When the (101) surface of defect stannite ZnIn2Se4 in I-42m (5.1 Å film) is calculated with HSE06@PBE, the calculated band gap E_g is 2.19 eV. Experimentally, ZnIn2Se4 (I-42m) has a band gap of 1.82 eV (film, 293 K, optical absorption).
We ran LDA on the (100) surface of monoclinic InGaO3 in C2/m (6.4 Å film) and found that its calculated band gap E_g is 1.91 eV. In experiments on bulk InGaO3 (β-Ga2O3 type, C2/m), the band gap is 3.3 eV (approximate).